Simulation summary

## NiZrTa2O8 (P2, no. 3)
PBE+U results
formation energy: -3.15 eV atom⁻¹

## Pb2ZrSnO6 (P4mm)
revPBE results
average volume per atom: 15.1 A^3/atom

## MnCoFe6 (Pmm2, no. 25), under 8 GPa pressure
GGA-PBEsol results
average volume per atom: 9.7 A^3/atom

## NaAgGa8 (C2/m)
rVV10 results
remark: doubtful: it includes the strain energy of another functional's geometry
formation energy: 0.00 eV atom⁻¹

## Al3V3N8 (P-6, no. 174)
GGA-PBEsol results
D_calc: 3.307 g/cm^3
average nearest-neighbor distance ⟨d_NN⟩: 1.776 angstrom
cell parameter a: 8.024 angstrom
unit cell dimension c: 3.114 angstrom
mean distance between the aluminum site and the 4 closest atoms: 1.874 angstrom

## YFe4Co3O12 (Im-3)
PBE+U results
cell parameter a: 7.455 angstrom

## Mn3AgN (P-4m2), -1.5% biaxial strain in the (001) plane
GGA-PBE results
cell parameter a: 3.945 angstrom
unit cell dimension c: 3.920 angstrom
D_calc: 7.802 g/cm^3
average nearest-neighbor distance ⟨d_NN⟩: 2.119 angstrom
shortest Mn–neighbor distance in the first coordination shell: 1.960 angstrom
longest Mn–X distance (X = first-shell neighbor): 1.974 angstrom

## Mg3GeO4 (Cm, no. 8), under 9 GPa pressure
DFT-LDA results
calculated lowest direct bandgap: 2.679 eV

## InGaAlAs3 (Cm, no. 8)
PBE+D3 results
formation energy: -0.36 eV atom⁻¹

## SiGe5 (I-4m2)
rev-vdW-DF2 results
calculated lowest direct bandgap: 0.207 eV

## BiSbTe3 (R3m, no. 160), uniaxial strain ∥ [11-20]: -1.5%
SevenNet-0+D3(BJ) (machine-learned potential) results
average volume per atom: 32.3 A^3/atom

## ThSbSe (P4/nmm, no. 129)
SevenNet-0 (machine-learned potential) results
lowest optical phonon frequency at Γ (imaginary shown as negative): 39.73 cm^-1

## Ga2SeTe2, nanosheet
GGA-PBE results
average nearest-neighbor distance ⟨d_NN⟩: 2.750 angstrom
separation of the outermost nuclei along the surface normal: 6.536 angstrom
cell parameter a: 3.885 angstrom
mean distance between the gallium site and the 6 closest atoms: 2.776 angstrom

## NbPdSi2 (Pmma, no. 51)
PET-OMat-S (machine-learned potential) results
formation energy: -0.42 eV atom⁻¹

## VSeTe (P-6m2, no. 187), under biaxial strain of -3.6% in the (0001) plane, other dimensions fixed
rev-vdW-DF2 results
average nearest-neighbor distance ⟨d_NN⟩: 2.576 angstrom
shortest Se–neighbor distance in the first coordination shell: 2.484 angstrom
longest Se–X distance (X = first-shell neighbor): 2.484 angstrom

## tantalum nitride (P6_3mc, no. 186)
GGA-PBE results
K_0: 248 GPa
measured: TaN (phase not stated): bulk modulus = 288 GPa

## MnFePtNi5 (Immm, no. 71)
AM05 results
remark: doubtful: it includes the strain energy of another functional's geometry
formation energy: -0.12 eV atom⁻¹

## δ′-niobium nitride (P6_3/mmc, no. 194)
revTPSS results
average volume per atom: 10.9 A^3/atom
measured: volume = 10.55 Å³/atom (diffraction)

## Be2Zn3S3Se2 (R3m, no. 160), biaxial ε_∥ = -2.25%, (0001) plane
GGA-PBEsol results
calculated bandgap energy: 1.82 eV

## YZn5 (P6/mmm, no. 191)
GGA-PBEsol results
D_calc: 7.120 g/cm^3
average nearest-neighbor distance ⟨d_NN⟩: 2.627 angstrom
cell parameter a: 5.215 angstrom
unit cell dimension c: 4.117 angstrom
mean distance between the yttrium site and the 18 closest atoms: 3.218 angstrom
measured: a = 5.185, c = 4.382 Å (diffraction)

## silica (P6_222, no. 180)
r2SCAN meta-GGA results
average volume per atom: 13.7 A^3/atom
measured: volume = 13.23 Å³/atom (diffraction)

## YbMg2SbBi (P3m1, no. 156), -2.25% axial strain along [0001] at fixed cross-section
HSE06 hybrid DFT results
remark: 4f levels left out
calculated lowest direct bandgap: 1.415 eV

## SnMgO2 (P4/nmm, no. 129)
rev-vdW-DF2 results
conduction-band effective mass: 0.48 m_0

## Cs2HgGeBr6 (P4/mmm, no. 123), biaxial ε_∥ = -3%, (001) plane
SevenNet-l3i5 (machine-learned potential) results
average volume per atom: 35.1 A^3/atom

## tin selenide (F-43m, no. 216)
DFT-LDA results
average volume per atom: 35.5 A^3/atom
measured: SnSe (Fm-3m): volume = 27.27 Å³/atom (diffraction)

## Mg2ScGa3O8 (R-3m, no. 166)
SevenNet-l3i5 (machine-learned potential) results
lowest optical phonon frequency at Γ (imaginary shown as negative): 117.0 cm^-1

## Ge3Br2I4 (P-3m1, no. 164), biaxial ε_∥ = +2%, (0001) plane
optB88-vdW results
energy difference ΔE with respect to the unstrained lattice: 3.685 meV/atom
average in-plane stress (tensile positive): 0.810 GPa

## FePt2Ni9 (P4/mmm)
GGA-PBEsol results
net magnetic moment μ: 0.76 μB/atom

## AuLi5Cl6 (R3, no. 146), uniaxial strain ∥ [0001]: +1.2%
GGA-PBE results
energy difference ΔE with respect to the unstrained lattice: 0.169 meV/atom
uniaxial stress (+ tensile, − compressive): 0.293 GPa

## tantalum diselenide, nanosheet
GGA-PBEsol results
average nearest-neighbor distance ⟨d_NN⟩: 2.587 angstrom
separation of the outermost nuclei along the surface normal: 3.339 angstrom
cell parameter a: 3.423 angstrom
mean distance between the tantalum site and the 6 closest atoms: 2.587 angstrom

## niobium diselenide, nanosheet, uniaxial strain ε_yy = +2.4%, y in-plane and ⊥ shortest lattice vector
GGA-PBEsol results
average nearest-neighbor distance ⟨d_NN⟩: 2.586 angstrom
separation of the outermost nuclei along the surface normal: 3.323 angstrom
shortest Nb–neighbor distance in the first coordination shell: 2.586 angstrom
longest Nb–X distance (X = first-shell neighbor): 2.604 angstrom
in-plane lateral strain: -0.800 %

## CoTi (Pm-3m, no. 221)
PET-OMat-S (machine-learned potential) results
Voigt–Reuss–Hill shear modulus: 62.05 GPa
E_Hill: 163.1 GPa
elastic tensor component C11: 221.3 GPa
elastic tensor component C12: 108.4 GPa
elastic tensor component C44: 66.10 GPa
polycrystalline Poisson's ratio ν (Hill average): 0.314
measured: shear modulus = 54 GPa, Young's modulus = 143 GPa, C11 = 203 GPa (rectangular parallelepiped resonance), C12 = 129 GPa (rectangular parallelepiped resonance), C44 = 68 GPa (rectangular parallelepiped resonance)